Calculated properties

Q: What does r²SCAN give for Cd4HgSe5 (I-4m2, No. 119) (under biaxial strain of +3% in the (100) plane, other dimensions fixed)?
A: The calculated direct band gap is 0.428 eV.

Task: estimate the r²SCAN result for SnSi2Ge3 (Cc, No. 9) (+0.75% (001) biaxial strain).
Answer: calculated direct band gap 0.587 eV

Q: What does HSE06@PBE give for a nanosheet of WMoS2Se2 (+1.5% in-plane biaxial strain)?
A: The calculated direct band gap is 1.858 eV.

Task: estimate the HSE06 result for CuInC2O6 (R-3).
Answer: calculated direct band gap 2.131 eV

Q: What does GW (G₀W₀@PBE) give for LiLaV2O7 (I-4m2, No. 119) (+3% uniaxial deformation along [110])?
A: The calculated direct band gap is 1.772 eV.

Task: estimate the AM05 result for PbCdSeTe (R3m, No. 160) (+1.6% uniaxial deformation along [0001]) (remark: doubtful: the gap is so narrow that the bands may be crossed or inverted).
Answer: calculated direct band gap 0.836 eV

Q: What does HSE06+D3(BJ) give for BeZnS2 (R3m, No. 160) (+1% (0001) biaxial strain)?
A: The calculated direct band gap is 4.566 eV.

Experiment gives FeSi (P213) a smallest direct gap of 0.07 eV (cubic FeSi (B20), single crystal, 7 K, spectroscopic ellipsometry).
Task: estimate the MS2 result for epsilon-FeSi (P2_13, No. 198).
Answer: calculated direct band gap 0.630 eV

Q: What does HSE06@PBE give for 3R-MoSSe (R3m, No. 160) (uniaxial [11-20] strain of +3%, laterally clamped)?
A: The calculated direct band gap is 1.961 eV.

Q: What does r²SCAN give for In4GaAlN6 (P3m1, No. 156)?
A: The calculated direct band gap is 0.457 eV.

Task: estimate the HSE03 result for a nanosheet of PbSe (using the SnSe cell parameters).
Answer: calculated direct band gap 1.377 eV

Q: What does PBE+D3 give for Al3NP2 (C222, No. 21) (remark: doubtful: the gap is so narrow that the bands may be crossed or inverted)?
A: The calculated direct band gap is 0.341 eV.

Q: What does HSE06@PBE give for SnGe2SiO8 (P3, No. 143) (at p = 5 GPa)?
A: The calculated direct band gap is 5.025 eV.

In experiments on BN (hexagonal (h-BN), P63/mmc), the smallest direct gap is 6.45 eV (film, doped, 300 K, photocurrent excitation spectroscopy).
Task: estimate the GW (G₀W₀@PBE) result for BN (P-6m2, No. 187) (at p = 4 GPa).
Answer: calculated direct band gap 6.046 eV

Q: What does PBE0 give for GaIn6P7 (R3m, No. 160) (-2.4% (0001) biaxial strain)?
A: The calculated direct band gap is 2.091 eV.

Q: What does GW (G₀W₀@PBE) give for ZrHfO4 (I-4m2, No. 119) (+1.5% (001) biaxial strain)?
A: The calculated direct band gap is 5.976 eV.

Task: estimate the PBE+U result for Au3AsSe3 (R3c, No. 161).
Answer: calculated direct band gap 1.278 eV

Task: estimate the HSE06@PBE result for In3AlO6 (R32, No. 155).
Answer: calculated direct band gap 3.382 eV

Task: estimate the PBE+D3(BJ) result for AsAl2BN4 (Cm).
Answer: calculated direct band gap 1.814 eV

When unstrained RbBr (Fm-3m) is measured, the band gap is 7.7 eV (single crystal).
Q: What does GW (G₀W₀@PBE) give for rock-salt RbBr (+1% (001) biaxial strain)?
A: The calculated direct band gap is 6.715 eV.

Q: What does HSEsol give for HfSiO4 (P-6m2) (+1% biaxial strain in the (10-10) plane)?
A: The calculated direct band gap is 6.339 eV.

Task: estimate the HSE06 result for SnGeSi8 (R3m, No. 160) (+0.75% (0001) biaxial strain) (remark: doubtful: the step to a band edge, which was taken from another method's bands, may not hold here).
Answer: calculated direct band gap 0.928 eV

Q: What does mBJ give for MnSnO3 (R-3, No. 148) (using the MnGeO3 cell parameters)?
A: The calculated direct band gap is 1.904 eV.

Q: What does HSE06 give for Cs2Ge2Br3I3 (Pmmm, No. 47)?
A: The calculated direct band gap is 1.097 eV.